[PBE] FeMnP2(010) slab (Pmn2_1, No. 31), 15.5 Å film: density of states within about 0.2 eV of the Fermi level = 0.708 states/eV per atom, spin polarisation near the Fermi level = -32.35 %, largest spin moment on one atom = 2.145 μB
[RPBE] Pb3SiC2, neutral silicon monovacancy in a sheet, 24-atom cell, from the pure elements: defect formation energy = 1.77 eV
[MACE-MPA-0 (machine-learned potential)] Nb2W3 (Fmmm) (remark: without LO-TO splitting): top optical phonon = 216 cm-1
[LDA] ordered Zr0.5Ti0.5Te2 (P2/m, No. 10): density of states within about 0.2 eV of the Fermi level = 0.398 states/eV per atom
[PBEsol] β-NbNO(010) slab, 7.5 Å film: computed band gap = 0.87 eV; vs observed: NbNO (P21/c): band gap = 2.1 eV (film)
[PET-OMat-S (machine-learned potential)] Nb2TaN3(10-10) slab (P-62m, No. 189), 4.5 Å film: surface energy = 2.23 J/m2
[PBE] SnHf3C4 (P-43m, No. 215): density = 8.958 g/cm³, mean distance to the nearest neighbour = 2.189 Å, lattice constant a = 5.068 Å, mean distance from Hf to its 4 nearest neighbours = 2.184 Å, mean distance from Sn to its 4 nearest neighbours = 2.226 Å
[HSE06@PBE] Al3SbAs2(11-20) slab (P3m1, No. 156), 4.2 Å film: computed band gap = 2.43 eV
[PBE] SrEuO2(110) slab (P4/mmm, No. 123), 5.1 Å film: computed band gap = 0.00 eV
[PBE+D3(BJ)] TiZrHfS6 (R3, No. 146), free-standing 2D crystal, 2 layers: computed band gap = 0.60 eV
[PBEsol] ordered InP0.5As0.5(110) slab (I-42d, No. 122), 4.2 Å film: ionization energy = 5.24 eV
[WC] lithium niobite (NbLiO2), nitrogen-on-oxygen substitution, 1 in 16 (remark: doubtful: it includes the strain energy of another functional's geometry): substitution energy = 2.97 eV
[PBEsol] rhombohedral Sb (R-3m), neutral C interstitial, 32-atom cell: density of states within about 0.4 eV of the Fermi level = 0.356 states/eV per atom
[PBEsol] Mg2GaAl3O8 (R-3m), neutral Al-on-Mg antisite, 28-atom cell, from the pure elements: defect formation energy = 2.21 eV
[PBE] ReMoS4 (Cm, No. 8), free-standing 2D crystal, 3 layers: density of states within about 0.2 eV of the Fermi level = 0.451 states/eV per atom
[SevenNet-l3i5 (machine-learned potential)] ordered Sn0.75Si0.25 (I-42d, No. 122): energy of formation = 0.19 eV/atom
[PBE+D3(BJ)] CuAl (P4/mmm, No. 123): density of states within about 0.4 eV of the Fermi level = 0.299 states/eV per atom, Drude plasma energy (mean over directions) = 7.976 eV, Drude plasma energy (in the basal plane) = 7.405 eV, Drude plasma energy (along c) = 9.011 eV, resistivity times mean free path, ρλ (mean over directions) = 8.316 10⁻¹⁶ Ω m², resistivity times mean free path, ρλ (in the basal plane) = 9.564 10⁻¹⁶ Ω m²
[PBEsol] Al5GaN6 (P31m, No. 157), carbon-on-nitrogen substitution (site 2 of 3), 1 in 18: substitution energy = 4.89 eV
[r2SCAN] Hf3Si2 (P4/mbm, No. 127): density of states within about 0.2 eV of the Fermi level = 0.625 states/eV per atom
[PBEsol] W2NbCN2 (C2, No. 5): density of states within about 0.2 eV of the Fermi level = 0.299 states/eV per atom
[PBE] FeNi, (101) thin film, about 10 Å thick ({111} on the underlying cubic axes), with Ru for the outermost Fe: work function = 5.18 eV
[HSE06] PtTiSi (F-43m, No. 216), iridium-on-platinum substitution, 1 in 8 (remark: doubtful): net spin moment of the cell = 0.249 μB, largest spin moment on one atom = 0.042 μB
[PET-OMAD-S (machine-learned potential)] Si3GeSn2 (P3m1), neutral Sn vacancy (site 2 of 2), 24-atom cell, from the pure elements: defect formation energy = -0.08 eV
[PBE+D3(BJ)] ordered Al0.5Ga0.5Cl3 (C2, No. 5), free-standing 2D crystal, 2 layers: computed band gap = 3.86 eV